| Formula | Space group | Case | Theory | Remark | Calculated band gap [eV] | measured |
|---|---|---|---|---|---|---|
| NiAs-type BaO | P63/mmc | - | vdW-DF2 | - | 2.5 | BaO (rocksalt, Fm-3m): band gap = 4.0 eV |
| Al5As3Sb2 | R3m | - | vdW-DF3-opt2 | - | 0.6 | - |
| CuAuPd₂ | #123 | - | DFT-HSE06 | - | 0.0 | - |
| InBaSiH | #156 | same cell size and shape as BaInGeH | vdW-DF-C09 | - | 0.5 | - |
| RbRhTe2 | R-3m | on the lattice of KRhTe2 | DFT-PBEsol | - | 0.5 | - |
| AlIn₃Sc₂N₆ | #65 | - | DFT-HSE06 | - | 1.8 | - |
| MoN₂ | #187 | +1.5% (0001) biaxial strain | TPSS | - | 0.8 | - |
| SiGe | Imm2 | - | DFT-HSE06 | - | 0.5 | Si0.5Ge0.5 (alloy, amorphous): optical gap = 1.45 eV (film, hydrogenated a-Si,Ge:H, about 50 at.% Ge, glow discharge, Tauc plot) |
| ZnSrO₂ | #123 | - | HSE12s | doubtful | 1.0 | ZnSrO2 (Pnma): band gap = 3.95 eV (nanostructure, optical absorption edge) |
| ZrSi₂C₃ | #44 | - | DFT-r2SCAN | - | 0.6 | - |
| KNbO3 | R-3 | - | DD-r²SCANH | - | 6.8 | - |
| Lu₃YSb₂Se₂ | #8 | - | optPBE-vdW | - | 0.0 | - |
| HgN₂ | #12 | - | DFT-PBEsol | - | 0.6 | - |
| Sn3Ge | Fm-3m | - | DFT-HSE06 | - | 0.0 | - |
| B19 RhMo | - | uniaxially strained by +1.2% along [010] | DFT-HSE06 | - | 0.0 | unstrained RhMo (phase not stated): band gap = 0 eV (a metal, no gap) |
| YAgSe2 | P3m1 | - | DFT (LDA) | - | 1.4 | - |
| Ti₆O | #162 | +1% (112̄0) biaxial strain | PBEsol+DMFT | - | 0.0 | - |
| AuMnSc₂C | #123 | under an applied pressure of 2 GPa | PBEsol+DMFT | not the ground state | 0.0 | - |
| Y4CuAg3Sn2 | Cm | - | DFT (LDA) | - | 0.0 | - |
| chalcopyrite GaCuSe₂ | #122 | under an applied pressure of 2 GPa | DFT-HSE06 | - | 1.5 | GaCuSe2 (chalcopyrite, I-42d) at ambient pressure: band gap = 1.68 eV (300 K) |
| AuMn₂C | #12 | - | PBEsol+SOC | - | 0.0 | - |
| CuMn₃Ni₄ | #42 | - | PBEsol+DMFT | - | 0.0 | - |
| Pb3Sn2HgTe6 | C2/m | - | HSEsol | - | 0.0 | - |
| Na2Ag2SeTe | P-6m2 | - | r²SCAN+D3(BJ) | doubtful: the gap is so narrow that the bands may be crossed or inverted | 0.1 | - |